Calculated properties

Q: What does hybrid DFT (HSE06) give for strontium nickel fluoride (SrNiF$_{6}$) [R$\bar{3}$m] (-4.5% biaxial strain parallel to (11$\bar{2}$0), zero out-of-plane strain)?
A: The calculated energy gap is 3.77 eV.

Task: estimate the DD-PBE0 result for scandium potassium fluoride (ScKF$_{4}$) [P4/mmm] (in the unit cell of ScAgF$_{4}$).
Answer: calculated energy gap 10.77 eV

Task: estimate the GW (G0W0@r2SCAN) result for SeTe$_{7}$Zn$_{8}$ [P3m1] (biaxially strained by -1% in the (10$\bar{1}$0) plane).
Answer: calculated energy gap 1.85 eV

Task: estimate the hybrid DFT (HSE06) result for Zr2Ti2GeSi [P4mm] (+2% biaxial strain in the (001) plane, other dimensions held).
Answer: calculated energy gap 0.00 eV

Task: estimate the AM05 result for iron germanide (FeGe$_{2}$) [I4/mcm].
Answer: calculated energy gap 0.00 eV
Measurements on it find a band gap of 0 eV (metallic, no gap).

Task: estimate the hybrid DFT (HSE06) result for Al$_{2}$AsSb [P$\bar{4}$m2] (biaxially strained by +2.4% in the (001) plane).
Answer: calculated energy gap 1.23 eV

Q: What does DFT-PBEsol give for intermetallic Ca$_{2}$MgZn$_{3}$ [R$\bar{3}$m]?
A: The calculated energy gap is 0.00 eV.

Task: estimate the hybrid DFT (HSE06) result for BeZn2STe2 [P63mc].
Answer: calculated energy gap 1.47 eV

Q: What does DSH give for beta-O$_{3}$W [Pbcn] (uniaxial [100] strain of -0.5%)?
A: The calculated energy gap is 3.49 eV.
As measured, O3W (P21/c) has a band gap of 2.7 eV (n-type).

Task: estimate the r2SCAN+D3(BJ)-ATM result for intermetallic HfZr$_{3}$Pd$_{2}$ [P4mm].
Answer: calculated energy gap 0.00 eV

Task: estimate the HISS result for Mo2In3Sb [Fmm2].
Answer: calculated energy gap 0.00 eV

Q: What does hybrid DFT (HSE06) give for intermetallic BaScAl [P4/nmm]?
A: The calculated energy gap is 0.00 eV.